Sb2Sr2CdFe2O8 [I4/mmm] was studied in DFT-HSE06, where its calculated E_g equals 0.00 eV.

2H-ScCuO2 was studied in HSE06+D3(BJ)-ATM, where its calculated E_g equals 3.78 eV. Measurements on ScCuO2 (3-layer polytype, R-3m) find an optical gap of 3.88 eV (powder, UV-vis absorption spectra).

Within HSE06@PBE, spinel Lu2CdS4 (biaxial ε_∥ = +1.6%, (001) plane) is found to have a calculated E_g of 2.14 eV. Experiment gives unstrained Lu2CdS4 (Fd-3m) a band gap of 2.5 eV (powder, 300 K, optical).

WMo2S4Se2 [Cm] (under uniaxial strain of -1.5% in the [010] direction) was studied in GFN1-xTB (tight binding), where its calculated E_g equals 1.71 eV.

Within HSE06@PBE, YAlPAs [R3m] is found to have a calculated E_g of 1.99 eV.

Within DFT-PBEsol, Fe3Ni2 [Fmmm] (biaxial ε_∥ = -0.5%, (001) plane) is found to have a calculated E_g of 0.00 eV.

Sr2TiSnO6 [I4/m] was studied in DFT-r2SCAN, where its calculated E_g equals 3.60 eV.

GaB4N5 [R3m] (under biaxial strain of +2% in the (10-10) plane, other dimensions fixed) was studied in GFN1-xTB (tight binding), where its calculated E_g equals 0.33 eV.

Within optB88-vdW, Ni6GaSi [P4/mmm] is found to have a calculated E_g of 0.00 eV.

Within DFT-PBE, Ir2Pd [I4/mmm] (-3% uniaxial strain along [001], other dimensions held) is found to have a calculated E_g of 0.00 eV.

LaAgSTe [P21/c] (biaxial ε_∥ = -1.6%, (010) plane) was studied in PBE0@PBE, where its calculated E_g equals 2.07 eV.

Within DFT-PBEsol, NiW2 [Fm-3m] is found to have a calculated E_g of 0.00 eV.

SiGe [P3m1] was studied in GW (G0W0@PBEsol), where its calculated E_g equals 0.88 eV. As measured, Si0.5Ge0.5 (alloy, amorphous) has an optical gap of 1.43 eV (film, hydrogenated a-Si,Ge:H, about 50 at.% Ge, magnetron sputtered, Tauc plot).

In3PSb2 [I4/mmm] (under uniaxial strain of +0.8% in the [100] direction) was studied in revPBE, where its calculated E_g equals 0.00 eV.

Hf3TiO8 [Pmm2] was studied in DFT-PBE, where its calculated E_g equals 2.73 eV.

Within mBJ, CdZn4SSe4 [Imm2] is found to have a calculated E_g of 2.56 eV.